* VGa3O7 [R3m]: r2SCAN meta-GGA average volume per atom 12 Å³/atom
* InCl2 [Pnna]: r2SCANh average volume per atom 32 Å³/atom
* cubic antiperovskite SnCa3O: r2SCAN meta-GGA average volume per atom 22 Å³/atom [experiment: volume 22.59 Å³/atom (diffraction)]
* ordered GaSb0.5As0.5 [I-42d]: r2SCAN+rVV10 average volume per atom 25 Å³/atom
* In3Te2 [R-3m]: vdW-DF3-opt2 average volume per atom 31 Å³/atom
* InBe2SbN4 [Pmn21]: r2SCAN meta-GGA average volume per atom 11 Å³/atom
* Hf2Ba3O7 [I4/mmm]: r2SCAN meta-GGA average volume per atom 16 Å³/atom
* SrAuGa [Imm2]: r2SCAN meta-GGA average volume per atom 24 Å³/atom